Q: What does PBE give for DyTbVB2 (Pnma, no. 62)?
A: The atomic volume is 18.5 Å³/atom.

Q: What does PBE give for Fe (Fm-3m) (remark: doubtful)?
A: The atomic volume is 10.3 Å³/atom.
As measured, Fe (Im-3m) has a volume of 11.84 Å³/atom (diffraction).